With GFN1-xTB (tight binding), we obtain for tetragonal ordered W₀.₈₇₅Mo₀.₁₂₅ (P-4m2, no. 115) (under uniaxial strain of -1.5% in the [110] direction) an E_strained − E_unstrained of 1.764 meV/atom and a tension-positive uniaxial stress of -2.012 GPa.

Calculations on tetragonal V₂MgO₄ (I4₁/a, no. 88) with PBE+U yield a maximum site-projected spin moment of 1.900 Bohr magnetons. In experiments on V2MgO4 (tetragonally distorted spinel, I-4m2), the ordered moment is 0.47 μB (for V, neutron diffraction).

Calculations on orthorhombic PdFeTi (Imma, no. 74) with PBE (remark: doubtful) yield a magnetization M of 0.40 μ_B/atom.

With r²SCAN, we obtain for GeSiO4 (Cmmm) a ΔHf of -2.37 eV atom⁻¹.

With optB88-vdW, we obtain for trigonal Mg₃STe₂ (P-3m1, no. 164) (remark: doubtful: it includes the strain energy of another functional's geometry) a ΔHf of -1.09 eV atom⁻¹.

With PBEsol, we obtain for CdZn4S4Se (R3m) (-3.6% uniaxial strain along [11-20], other dimensions held) an avg. NN distance rNN of 2.324 Å, a minimum first-shell distance around Zn of 2.289 Å and a longest Zn bond length in the first coordination shell of 2.413 Å.

Calculations on rhombohedral WMnF₆ (R-3, no. 148) (+1.6% (0001) biaxial strain) with PBE yield a magnetization M of 0.38 μ_B/atom.

Calculations on ZrSiC2 (P63mc) with PBE0 yield a calculated Eg of 2.23 eV.

Calculations on 8H-ZnS (P6₃mc, no. 186) (-1.6% (0001) biaxial strain) with Stillinger-Weber (force field) yield a cell volume per atom of 19.5 Å³/atom. When unstrained ZnS (8-layer polytype, P63mc) is measured, the volume is 19.71 Å³/atom (diffraction).

Calculations on tetragonal GeO₂ with LDA yield a cell volume per atom of 9.4 Å³/atom. Experimentally, GeO2 (P42/mnm) has a volume of 9.21 Å³/atom (diffraction).

With r²SCAN, we obtain for monoclinic Pd₁₁Fe₄Mn (Cm, no. 8) a magnetization M of 1.28 μ_B/atom.

Calculations on Ti2Si3C5 (P3m1) with SevenNet-0 (machine-learned potential) yield an elastic constant C44 of 31.18 GPa, a VRH Poisson's ratio of 0.370, a longitudinal sound speed in the polycrystalline material of 9.135 km/s, a polycrystalline transverse sound velocity of 4.145 km/s and an elastic Debye temperature θD of 617.4 K.

Calculations on monoclinic Sn₃AgAu (C2, no. 5) with PBEsol yield a cell volume per atom of 23.7 Å³/atom.

With PBEsol, we obtain for Sn2GeSi (R3m) (+2.4% biaxial strain in the (0001) plane) a calculated Eg of 0.00 eV.

Calculations on wurtzite MgS with PBE yield an elastic constant C33 of 77.05 GPa and an elastic constant C44 of 20.10 GPa.

Calculations on monoclinic SiO₂ (C2/c, no. 15) (under uniaxial strain of -4.5% in the [010] direction) with PBEsol yield a cell volume per atom of 14.2 Å³/atom. As measured, unstrained SiO2 (C2/c) has a volume of 17.22 Å³/atom (diffraction).

With PET-OMat-S (machine-learned potential), we obtain for orthorhombic SnAl₂Zr (Pmm2, no. 25) a bulk modulus B of 79 GPa.

With PBEsol, we obtain for monoclinic NbCu₄Li₃O₈ (C2/m, no. 12) (+2.4% [001] uniaxial strain, lateral dimensions fixed) a DOS near EF (about ±0.4 eV) of 0.255 states/eV per atom, a spin polarization near EF of 5.31 %, a maximum site-projected spin moment of 0.525 Bohr magnetons, an E_strained − E_unstrained of 2.854 meV/atom and a tension-positive uniaxial stress of 4.332 GPa.

Calculations on tetragonal Ag₃Na₃O₂I₂ (P-4m2, no. 115) (+1% (001) biaxial strain) with PBEsol yield an E_strained − E_unstrained of 0.568 meV/atom and a mean in-plane normal stress in the tension-positive convention of 0.540 GPa.

Calculations on hexagonal NiCoFe₂ (P-6m2, no. 187) (-1% (11-20) biaxial strain) with PET-OMat-S (machine-learned potential) yield a cell volume per atom of 10.1 Å³/atom.

Calculations on tetragonal ordered In₀.₂Sc₀.₈N (I4/m, no. 87) with PET-OMat-S (machine-learned potential) yield a ΔHf of -1.50 eV atom⁻¹.

Calculations on MgSnN2 (R3m) with PBE yield a mass density of 4.925 g/cm^3, an avg. NN distance rNN of 2.062 Å, a unit-cell parameter a of 3.433 Å, a c lattice constant of 16.95 Å and a mean first-shell distance ⟨R⟩ for the Sn site of 2.005 Å.

With rev-vdW-DF2, we obtain for monoclinic NiPSe₃ (C2/m, no. 12) a maximum site-projected spin moment of 0.883 Bohr magnetons.

Calculations on trigonal GeBi₂Sb₂Te₇ (P3m1, no. 156) with MS2 yield a calculated Eg of 0.30 eV.

Calculations on hexagonal AlInO₃ (P6₃/mmc, no. 194) (+1% (10-10) biaxial strain) with PBE yield a cell volume per atom of 11.4 Å³/atom.

With PBE, we obtain for cubic ordered Si₀.₁₂₅Ge₀.₈₇₅ (P-43m, no. 215) a mass density of 4.750 g/cm^3, an avg. NN distance rNN of 2.463 Å, a unit-cell parameter a of 5.724 Å and a ⟨dNN⟩ (Ge site, 4-fold coordination) of 2.483 Å.

With PET-MAD-S 1.6 (machine-learned potential), we obtain for NaYF4 (R-3m) (+1% uniaxial strain along [0001]) (remark: without LO-TO splitting) a top zone-centre optical mode of 451 cm^-1.

With RPBE, we obtain for tetragonal MnTiBa₂O₆ (P4/mmm, no. 123) (remark: not the ground state) a magnetization M of 0.31 μ_B/atom.

With LDA, we obtain for orthorhombic Ta₂O₅ (Pmm2, no. 25) a cell volume per atom of 12.2 Å³/atom. Experiment gives Ta2O5 (Pmmm) a volume of 12.73 Å³/atom (diffraction).

Calculations on a 2D sheet of ordered In₀.₇₅Ga₀.₂₅S (-1% in-plane biaxial strain) with HSE03 (remark: doubtful) yield an ionization potential of 6.89 eV.

With PBE, we obtain for orthorhombic BiPbMnBa (Imm2, no. 44) a cell volume per atom of 33.1 Å³/atom.

With rev-vdW-DF2, we obtain for monoclinic PtZrS₄ (P2/m, no. 10) (-1% (100) biaxial strain) a cell volume per atom of 20.1 Å³/atom.